formula	symmetry	case	functional	remark	result	lab value
Ac2Th5Ni12	P6/mmm	-	r2SCAN+rVV10	-	magnetic moment 0.00 μB/atom	-
Cu2ZrGa	Fm-3m	-	DFT-PBE	-	mass per unit volume 7.88 g/cc; E_compound − E_competing phases 41 meV atom⁻¹; cohesive energy E_c 4.27 eV atom⁻¹; total density of states (TDOS) at E_F 0.31 per eV per atom	-
Pt₂Cu (001) surface	I4/mmm, #139	-	DFT-PBE	-	workfunction 5.69 eV	-
1T-Gd₂CBr₂	-	-	r2SCAN+rVV10	the magnetic order is undecided	magnetic moment 2.80 μB/atom	-
Si: silicon with 3 H added and 1 Si removed, in charge state +1, structure 5aecdb	-	-	DFT-r2SCAN	-	relative energy (starting structure = 0) -3.71 eV	-
LiBa₂IrP	P6₃/mmc, #194	-	DFT-PBE	-	maximum local magnetic moment 0.61 μ_B; magnetic polarization J 0.08 T; absolute spin polarisation at the Fermi level 92 %; lowest energy among non-FM spin configurations, referenced to FM 13 meV per magnetic atom	-
VPt	P4/mmm	(102) surface	DFT-PBE	-	specific surface energy 2.59 J/m²	-
inverse perovskite La₃InO	-	-	r2SCAN+rVV10	-	mass per unit volume 7.01 g/cc; E_compound − E_competing phases -75 meV atom⁻¹; cohesive energy E_c 5.26 eV atom⁻¹; total density of states (TDOS) at E_F 0.52 per eV per atom	-
SiC: 4H-SiC with 3 C added, in charge state +1, structure 34c78d	-	-	our DFT code (PBEsol)	-	relative energy (starting structure = 0) -4.57 eV	-
potassium metathiosilicate	C2/m, #12	-	DFT-r2SCAN	-	r2SCAN-calculated ε_inf 3.29	-
RbLaS₂	R3̄m, #166	-	r2SCAN+rVV10	-	mass per unit volume 3.95 g/cc; E_compound − E_competing phases -144 meV atom⁻¹; cohesive energy E_c 4.99 eV atom⁻¹	-
Pt₅AgP (001) surface	P4/mmm, #123	-	DFT-r2SCAN	-	specific surface energy 1.21 J/m²	-
MgInBr₃	Pnma, #62	-	r2SCAN+rVV10	-	heat of formation -1.32 eV atom⁻¹	-
As point defect in the Al₁₂Ga₂₄N₃₆ host	-	-	HSE06 configuration-coordinate curves (equal parabolas), with PBE+U band edges corrected to HSE06	-	activation energy for hole capture 0.143 eV	-
Ti₅Sb₃	I4/mcm, #140	-	DFT-r2SCAN	-	mean atomic volume 18.7 Å3/atom	Ti5Sb3 (Pnma): volume 19.00 Å³/atom (diffraction)
0.95-µm-thick GaInP₂ doped at 3×10¹⁶ cm⁻³	-	-	PBE bands matched to HSE06, with golden-rule ionisation and PBE phonon scattering in an energy-diffusion equation	-	field at which the hole ionization coefficient β equals 10⁴ cm⁻¹ 0.511 MV/cm	-
vacancy on a fourfold site next to Ti and Sc in HfO₂ at a relative chemical potential Δμ(O) of −4.15 eV	-	-	VASP (PBEsol, Makov-Payne)	Fermi level 2 eV below the conduction edge	formation energy (E_form) 1.67 eV	-
Ca₃Mg₄Si₄ (100) surface	Immm, #71	-	RPBE	-	H adsorption energy (RPBE) -0.21 eV	-
YAc₃	Pm3̄m, #221	-	DFT-PBE	-	theoretical E_gap 0.00 eV	-
Lu2CCl2	R-3m	-	optB86b-vdW	-	layer exfoliation energy 18.0 meV/Å²	-
Sr₂LaVO₆	Cmc2₁, #36	-	DFT-r2SCAN	-	mean atomic volume 16.4 Å3/atom	-
Ge, doped with 10^20.12 cm⁻³ Ga, grown at 825 °C	-	-	VASP (PBEsol with hybrid band edges)	-	decimal logarithm of the hole number density per cubic centimetre 20.12; acceptor ionization energy 0.00817 eV; log10 of the compensating charge density in e/cm³ 13.43; supersaturation of the dopant -0.334 eV	-
Cs₂Pd₇Sb₂ (0001) surface	P321, #150	-	r2SCAN+rVV10	-	specific surface energy 0.13 J/m²	-
CsRh₂P₂	I4/mmm, #139	-	r2SCAN+rVV10	-	mass per unit volume 6.09 g/cc; E_compound − E_competing phases -129 meV atom⁻¹; cohesive energy E_c 4.77 eV atom⁻¹; total density of states (TDOS) at E_F 0.26 per eV per atom	-